DFT results

compound; space group; case; functional; remark; result; expt.
MoSeTe; No. 186; Se_i (q = 0) center, supercell of 24 atoms; r²SCAN+rVV10; -; "calculated largest spacing between adjacent energy levels near the Fermi level 0.220 eV; calculated energy of the lowest unoccupied state relative to the highest occupied state 0.000 eV"; -
MgZn5O6; No. 146; Vac_Zn (q = 0) center (site 1 of 3), supercell of 24 atoms; PW91; -; "calculated largest spacing between adjacent energy levels near the Fermi level 1.549 eV; calculated energy of the lowest unoccupied state relative to the highest occupied state 0.000 eV"; -
CsAsF6(11-20) surface; No. 148; thickness t = 3.7 Å; DFT-LDA; -; ionization potential 9.4 eV; -
ZnTe; F-43m; (110) surface, 4.4 Å film; DFT (PBE); -; ionization potential 5.4 eV; ionisation energy 5.75 eV ((110) face)
ilmenite-type KSbO3; -; -; PBE0; -; calculated bandgap 5.4 eV; -
Nb3Te4; P63/m; -; PW91; -; N(E) within ~0.4 eV of E_F 0.420 states/eV per atom; -
vacancy-ordered double perovskite K2PtBr6; -; S_Br center, 1 out of 24; MACE-MPA-0 (machine-learned potential); -; energy of substitution 1.6 eV; -
ScInN2(11-20) surface; No. 166; thickness t = 9.9 Å; DFT (PBEsol); -; ionization potential 4.3 eV; -
alpha-cristobalite-like CO2; -; -; HSE06@PBE; -; calculated lowest direct bandgap 9.195 eV; -
B1 PbS; -; -; DFT-LDA; -; mean atomic volume 25 Å³/atom; volume 26.06 Å³/atom (250 K, diffraction)
hexagonal TaB2; -; Vac_B (q = 0) center, biaxially strained by +0.75% in the (0001) plane, supercell of 24 atoms, boron-rich; DFT (PBE); -; ΔE_f -0.3 eV; -
HfZrSe3Te; No. 156; Sb_Te center, 1 out of 4; r²SCAN+D3(BJ); -; energy of substitution 1.6 eV; -
Y3LuO6; No. 8; -; DFT (PBE); -; calculated bandgap 4.2 eV; -
Bi3SbTe6; No. 6; free-standing 2D crystal, number of layers: 2; GLLB-SC; -; calculated bandgap 1.1 eV; -
Ni3In2Bi2; C2/m; (110) surface, 7.9 Å film; MACE-MPA-0 (machine-learned potential); -; specific surface energy 0.8 J m-2; -
Al5GeH18; No. 8; intermediate pair; DFT (PBE); doubtful: it includes the strain energy of another functional's geometry; binding energy E_b of the defect pair (negative for attraction) -0.513 eV; -